First-principles data

Crystal	Space group	Case	Functional	Result	measured
Rb2VBr2I4	No. 139	-	TASK	largest spin moment on one atom 1.478 μB	-
CdFeC2O6	No. 148	magnetic moments reversed on every other (10-10) plane	PBE0	largest spin moment on one atom 3.601 μB	-
K2NaUI6	No. 225	-	CAM-B3LYP	largest spin moment on one atom 2.928 μB	-
Mn2Cl2BrI	No. 8	two-up, one-down spin sequence	hybrid DFT (HSE06)	largest spin moment on one atom 4.574 μB; energy relative to the parallel start -0.857 meV per Mn atom	-
TiHf2NbO8	C222	-	hybrid DFT (HSE06)	largest spin moment on one atom 0.742 μB	-
Ba2LuRuO6	No. 225	-	LAK	largest spin moment on one atom 2.026 μB	ordered moment = 2.06 μB (powder, for Ru, neutron diffraction)
Li2CrBr4	No. 12	-	hybrid DFT (HSE06)	largest spin moment on one atom 3.739 μB	-
MnSn2O2Cl2	No. 12	two-up, one-down spin sequence	PBEsol+SOC	largest spin moment on one atom 4.363 μB; largest orbital moment on one atom, in size 0.002 μB; energy relative to the parallel start -19.42 meV per Mn atom	-